Computed values

Compound & Symmetry & Method & Remark & Calculated band gap Eg [eV] & lab value \\
\hline
Rb2LiCuH4 & Fddd, #70 & hybrid DFT (HSE06) & - & 3.18 & - \\
HfNbO4 & P21/c, #14 & GW (G₀W₀@HSE06) & - & 1.87 & - \\
La2Rh2Bi & P4/mbm, #127 & DFT (r2SCAN) & - & 0.00 & - \\
RbNbSi3O9 & P-6c2, #188 & hybrid DFT (HSE06) & - & 5.14 & - \\
CsHgBr3 & Pm-3m & hybrid DFT (HSE06) & - & 0.00 & CsHgBr3 (trigonal noncentrosymmetric, P32): band gap 3.0 eV (powder, UV-vis diffuse reflectance) \\
Cu2FeInSe4 & I-42m, #121 & hybrid DFT (HSE06) & - & 1.14 & - \\
Na2ZnH4 & Pnma, #62 & DFT (r2SCAN) & - & 4.06 & - \\
RaCr(AsO4)2 & C2/m & hybrid DFT (HSE06) & - & 2.41 & - \\
WN2 & Fd-3m, #227 & GW (G₀W₀@r2SCAN) & - & 1.45 & - \\
Zr3Ni3PdAs4 & Pm, #6 & hybrid DFT (HSE06) & - & 0.00 & - \\
NiTe2Se2 & C2/m & hybrid DFT (HSE06) & - & 0.00 & - \\
Y4GeSiS2 & I-4m2, #119 & hybrid DFT (HSE06) & - & 0.00 & - \\
CeS2I2 & C2/m, #12 & r2SCAN+rVV10 & - & 0.84 & - \\
Y5ScS6 & C2/m, #12 & hybrid DFT (HSE06) & - & 0.00 & - \\
BaFe2GeN2 & P21/m, #11 & DFT (r2SCAN) & - & 0.00 & - \\
Rb2PtSe2 & Immm, #71 & hybrid DFT (HSE06) & - & 2.06 & - \\
NaBaSbSe3 & P21/c, #14 & r2SCAN+rVV10 & - & 1.83 & - \\
MnZrV2O6 & P1, #1 & hybrid DFT (HSE06) & - & 2.47 & - \\
MoNi12In3 & P4/mmm, #123 & DFT (r2SCAN) & - & 0.00 & - \\
Ba3Ru(CN)3 & P63/m, #176 & hybrid DFT (HSE06) & - & 0.00 & - \\
RaZnO2 & P3121, #152 & hybrid DFT (HSE06) & - & 3.39 & - \\
C14H18BrF2NO3 & P21 & hybrid DFT (HSE06) & - & 5.30 & - \\
TlNiO3 & Pnma, #62 & r2SCAN+U & - & 0.00 & - \\
NdN & Fm-3m, #225 & hybrid DFT (HSE06) & 4f levels left out & 0.58 & - \\
Li4BiGaO6 & C2, #5 & DFT (r2SCAN) & - & 2.77 & - \\
Rb3I2Cl & P-3m1, #164 & hybrid DFT (HSE06) & - & 4.90 & - \\
SrPdO2 & Cmcm, #63 & hybrid DFT (HSE06) & - & 2.39 & - \\
KBa2AcF8 & I-4m2, #119 & hybrid DFT (HSE06) & - & 8.73 & - \\
V5Ru6Pt & Immm, #71 & DFT (r2SCAN) & - & 0.00 & - \\
Ta2VO6 & C2/m, #12 & GW (G₀W₀@r2SCAN) & - & 2.38 & - \\
C9H10Br2O & P-1, #2 & hybrid DFT (HSE06) & - & 4.02 & - \\
Sr2ZnBi2 & Cmc21, #36 & r2SCAN+rVV10 & - & 0.29 & - \\